Formula; Space group; System; Method; Remark; Result; experiment
RhO2; P42/mnm; (110) surface, 12.7 Å film; r²SCAN+rVV10; -; work function 6.72 eV; -
Cd; -; (111) film, about 13 Å thick, with Sb for the outermost Cd; PBEsol; doubtful; work function 4.37 eV; -
Na₂CdS₂; Ibam, No. 72; -; PBEsol; -; cell volume per atom 23.2 Å3/atom; -
(110)-oriented NaAgO surface; F4̄3m, No. 216; 8.1 Å slab; RPBE; -; E_vac − E_CBM 3.15 eV; -
WMo₃N₄; P6̄m2, No. 187; P_{N} defect (next to 3 Mo and 3 W), 1 out of 16; PBEsol; -; "unit-cell edge length a 2.868 Å; lattice parameter c 11.44 Å; average bond length at the dopant site (6 nearest neighbors) 2.305 Å; atomic volume change ΔΩ/Ω0 2.985 %"; -
W2Mo; I4/mmm; (001) surface, 14.2 Å film; PBEsol; -; DOS near EF (about ±0.2 eV) 0.828 states/eV per atom; -
(010)-oriented orthorhombic tungsten diphosphide surface; -; 5.6 Å slab; revPBE; -; work function 4.91 eV; -
GeSb₂Se₄; -; Cl_{Se} defect (next to 3 Ge) in a sheet, 1 out of 16; r²SCAN; doubtful: the moment doesn't fit the electron count, so bands are partly filled on this k-mesh; "net spin magnetisation per cell 0.556 μB; largest local magnetic moment (spin contribution) 0.024 μB"; -
(112̄0)-oriented BaCuP surface; P6₃/mmc, No. 194; 4.2 Å slab; PBE; -; ionization potential 2.76 eV; -
InCoO₃; P6₃/mmc, No. 194; Mg_{Co} defect, 1 out of 6; PBE; doubtful; net spin magnetisation per cell 8.916 μB; -
In₅GaAl₄P₁₀; Pm, No. 6; -; MACE-MPA-0+D3(BJ) (machine-learned potential); -; cell volume per atom 22.9 Å3/atom; -
LaOI; P4/nmm; sheet, 2 layers; LDA; -; calculated bandgap energy 3.64 eV; bulk LaOI (P4/nmm): optical gap = 4.82 eV (powder, diffuse reflectance edge)
BP; P-6m2; -; rSCAN; -; "calculated widest DOS gap near the Fermi level EF 0.768 eV; calculated electronic gap between occupied and empty levels 0.768 eV"; BP (zinc blende, F-43m): band gap = 2.02 eV (single crystal, 298 K, indirect, photo-emf at Au contact)
Ge3Sb2Se6; Cm; Sn substituting for Sb (site 1 of 2), 1 in 6; PET-OMat-S (machine-learned potential); doubtful: it includes the strain energy of another functional's geometry; ΔE_sub -0.68 eV; -
Pt₃Se₄S₂; R3, No. 146; ultrathin sheet, 2-layer; PBE+D3(BJ); doubtful; ionization potential 4.69 eV; -
KBr (potassium bromide); Pm3̄m, No. 221; Hᵢ⁰ defect, 32-site supercell; PBEsol; -; "net spin magnetisation per cell 1 μB; largest local magnetic moment (spin contribution) 0.503 μB"; -
CoNiRuSi₆; Imm2, No. 44; -; PBEsol; -; ΔHf -0.48 eV per atom; -
(110)-oriented 3C-aluminium nitride surface; -; 9.3 Å slab; HSE06; -; calculated bandgap energy 3.90 eV; bulk AlN (zincblende, F-43m): band gap = 5.34 eV
HfO₂ (hafnium(IV) oxide); P2₁2₁2, No. 18; (010) surface, 5.1 Å slab; HSEsol; -; ionization potential 5.98 eV; -
Hf₃W₃Sb₂; R32, No. 155; Ge_{Sb} defect, 12.5% Ge doping; PBEsol; -; DOS near EF (about ±0.4 eV) 0.572 states/eV per atom; -
(100)-oriented Ga₅P₂As₃ surface; Imm2, No. 44; 5.9 Å slab; r²SCAN; -; "nearest-neighbor distance averaged over all atoms 2.379 Å; film thickness measured between the outermost atomic centers 4.516 Å; closest atom–atom distance 2.321 Å"; -
HfZrGe₂O₈; I4̄, No. 82; V_{O}⁰ defect (site 1 of 2), pure-element reservoirs, 24-atom supercell; r²SCAN; doubtful: it includes the strain energy of another functional's geometry; E_f 4.30 eV; -
In2Ga2AsSb3; R3m; Zn substituting for In (site 2 of 2), 1 in 8; LDA; -; DOS near EF (about ±0.4 eV) 0.127 states/eV per atom; -
(110)-oriented elpasolite-type Cs₂AgInF₆ surface; -; 9.6 Å slab; PBE+D3; -; ionization potential 5.86 eV; -
InTeI; -; Sb substituting for Te in a sheet, 25% Sb; r²SCAN; doubtful: the cell isn't fully relaxed; ionization potential 5.80 eV; -
(112̄0)-oriented InGaBi₂ surface; R3̄m, No. 166; 6.4 Å slab; WC; -; surface energy 0.51 J/m2; -
WC (tungsten monocarbide); P6₃/mmc, No. 194; -; PBE; -; DOS near EF (about ±0.2 eV) 0.279 states/eV per atom; -
wurtzite GaN; P63mc; neutral N vacancy, 36-atom cell; PBEsol; doubtful: the moment doesn't fit the electron count, so bands are partly filled on this k-mesh; "net spin magnetisation per cell 0.551 μB; largest local magnetic moment (spin contribution) 0.047 μB"; -
HfSiO₄ (hafnium(IV) silicate); Pmn2₁, No. 31; (100) surface, 6.0 Å slab; PBEsol; doubtful; surface energy 0.71 J/m2; -
Si₇C₃; Cm, No. 8; V_{C}⁰ defect (site 3 of 3), 30-site supercell; PBE; -; DOS near EF (about ±0.4 eV) 0.196 states/eV per atom; -
Cu₂Al₃; R3̄m, No. 166; -; PBE; -; DOS near EF (about ±0.4 eV) 0.325 states/eV per atom; -
(110)-oriented MoGeSi surface; I4mm, No. 107; 9.2 Å slab; rev-vdW-DF2; doubtful: it includes the strain energy of another functional's geometry; surface energy 2.14 J/m2; -